First-principles data

compound & symmetry & case & theory & remark & result & expt. \\
\hline
SnSi$_7$ & P$\bar{4}$3m & +0.5% biaxial strain parallel to (001) & DFT-PBE & - & calculated minimum direct energy gap 0.181 eV & - \\
MnTe$_2$ & Pa$\bar{3}$ & lattice fixed to that of RuTe$_2$ & DFT-PBE & doubtful & magnetization M 0.88 μB/atom & - \\
GaN & P63/mmc & - & vdW-DF2 & - & calculated minimum direct energy gap 1.452 eV & GaN (P63mc): band gap = 3.44 eV (direct) \\
TiN & - & - & SCAN & - & electronic DOS in a window of about ±0.2 eV centered on the Fermi energy 0.403 states/eV per atom; average electron speed at the Fermi level 7.381 10⁵ m/s & - \\
Pb$_5$Se$_3$Te$_2$ & C2/m & +0.5% biaxial strain parallel to (001) & DFT-PBEsol & - & cell volume per atom 30.5 Å3/atom & - \\
Ba2ZrPbO6 & Fm-3m & - & TPSS & - & cell volume per atom 15.5 Å3/atom & - \\
Zr$_3$N & R$\bar{3}$c & -1.5% biaxial strain parallel to (0001) & DFT-PBEsol & without LO-TO splitting & highest Γ-point phonon frequency 525 cm⁻¹ & - \\
Ir$_3$Al & P$\bar{3}$m1 & lattice fixed to that of Co$_3$Al & DFT-PBE & - & avg. NN distance r$_{NN}$ 2.441 angstrom; mean distance between the iridium site and the 12 closest atoms 2.555 angstrom & - \\
ZrTe$_5$ & - & 2D form, in-plane strain: +0.8%, biaxial & WC & - & work function Φ 4.46 eV & - \\
ZrTiTe$_4$ & - & 2D form & PET-OMat-S (machine-learned potential) & - & lowest q = 0 optical phonon frequency ν$_{opt}$ (minus sign if imaginary) 61.19 cm⁻¹ & - \\
CuBiO$_2$ & P4mm & - & DFT-PBEsol & - & unit-cell edge length a 4.020 angstrom; c lattice constant 3.459 angstrom; ρ 9.045 g/cc; avg. NN distance r$_{NN}$ 2.104 angstrom & - \\
NaNbCl6 & - & sheet & DFT-PBE & - & electron band mass 1.90 m_0 & - \\
MgHfO$_3$ & P4mm & - & SCAN & - & ΔE$_f$ -3.20 eV/atom & - \\
Li9Ge4 & P63/mmc & -1.2% uniaxial strain along [0001] & DFT-PBE & - & electronic DOS in a window of about ±0.4 eV centered on the Fermi energy 0.200 states/eV per atom; ΔE vs. the undeformed cell 0.799 meV/atom; tension-positive uniaxial stress -1.442 GPa & - \\
Co$_2$NBr & P3m1 & - & DFT-PBE & doubtful & magnetization M 0.25 μB/atom & - \\
Mg$_2$Cd$_2$S$_3$Se & P3m1 & - & DFT-PBE & - & ΔE$_f$ -1.03 eV/atom & - \\
GaTe & - & 2D form & DFT-PBE & - & avg. NN distance r$_{NN}$ 2.588 angstrom; thickness excluding van der Waals radii 5.014 angstrom; unit-cell edge length a 4.138 angstrom; mean distance between the tellurium site and the 3 closest atoms 2.707 angstrom & - \\
LuSnPBr & R3m & +0.75% uniaxial strain along [0001] & rVV10 & - & electronic DOS in a window of about ±0.2 eV centered on the Fermi energy 0.603 states/eV per atom; average electron speed at the Fermi level 2.368 10⁵ m/s; ΔE vs. the undeformed cell 0.162 meV/atom; tension-positive uniaxial stress 0.237 GPa & - \\
InBP$_2$ & P$\bar{4}$m2 & - & DFT-PBE & - & ΔE$_f$ 0.04 eV/atom & - \\
TiAl & P$\bar{6}$m2 & - & DFT (LDA) & - & electronic DOS in a window of about ±0.2 eV centered on the Fermi energy 1.271 states/eV per atom; average electron speed at the Fermi level 2.903 10⁵ m/s; largest local magnetic moment (spin contribution) 0.001 μB & - \\
Si2CO6 & C222 & - & AM05 & - & electron band mass 0.67 m_0 & - \\
EuZnAlP$_2$ & P2$_1$/m & uniaxial strain ε = +1.5% along [010] & SevenNet-0 (machine-learned potential) & - & cell volume per atom 20.3 Å3/atom & - \\
Cs2CdSnBr5Cl & Amm2 & - & DFT-PBEsol & - & direction-averaged hole mass m$_h$ (harmonic mean) 0.218 m_0 & - \\
Mg$_4$TiSiO$_8$ & P3m1 & - & DFT-PBEsol & - & Debye temperature (elastic) 623.5 K & - \\
MgZnTe$_2$ & P3m1 & - & DFT (LDA) & - & cell volume per atom 30.1 Å3/atom & - \\
6H-SiC & - & initial space group P63mc, form 2 & HSE06@PBE & - & calculated E$_g$ 2.97 eV & band gap = 3.02 eV (6H, indirect) \\
Cu2HgSnS4 & I-4 & - & HSEsol & - & calculated E$_g$ 0.47 eV & Cu2HgSnS4 (I-42m): band gap = 0.9 eV (powder, diffuse reflectance) \\
CaMnF$_4$ & I4/mcm & - & DFT-PBE & - & cell volume per atom 13.4 Å3/atom & - \\
Li8GeO6 & R-3 & - & DFT-PBEsol & - & lowest q = 0 optical phonon frequency ν$_{opt}$ (minus sign if imaginary) 204.6 cm⁻¹ & - \\
LaYO3 & P3m1 & -1.2% uniaxial strain along [1-100] & DFT-PBE & - & unit-cell edge length a 3.788 angstrom; c lattice constant 6.058 angstrom; ρ 6.018 g/cc; avg. NN distance r$_{NN}$ 2.327 angstrom; shortest La–X distance (X in the first shell) 2.345 angstrom; maximum distance from La to its first-shell neighbors 2.624 angstrom & - \\
hcp Mg & P6$_3$/mmc & hexagonal close-packed starting structure & PET-OMat-S (machine-learned potential) & - & cell volume per atom 22.7 Å3/atom & volume = 23.24 Å³/atom (diffraction) \\
fluorite-type CoSi$_2$ & - & - & MS2 & - & calculated E$_g$ 0.00 eV & - \\